DFT (PBE) gives R8 Ge [R-3] (+0.8% biaxial strain in the (0001) plane) a mean atomic volume of 22 Å^3/atom. In the lab, unstrained Ge (Fd-3m) shows a volume of 22.64 Å³/atom (298 K, diffraction).
DFT (PBE) predicts that copper aluminium disulphide [I$\bar{4}$2d] (at the lattice parameters of CuAlSe$_2$) (remark: without LO-TO splitting) has a highest optical phonon frequency at Γ of 340 1/cm.
PBE+D3(BJ) gives WMoSe$_2$Te$_2$ [P2$_1$/m] (+1.6% equibiaxial strain in (001), other strain components zero) an average nearest-neighbor distance ⟨d$_{NN}$⟩ of 2.634 Å, a minimum first-shell distance around Se of 2.523 Å and a maximum first-shell bond length around selenium of 2.697 Å.
PET-OMAD-S (machine-learned potential) predicts that Cs$_2$AuInI$_6$ [P4/mmm] has an isotropic shear modulus μ (Hill approximation) of 11.29 GPa, a polycrystalline Young's modulus (Hill) of 29.26 GPa, an elastic constant C$_{11}$ of 46.69 GPa, an elastic constant C$_{12}$ of 12.71 GPa, an elastic constant C$_{13}$ of 13.55 GPa and an elastic constant C$_{33}$ of 42.71 GPa.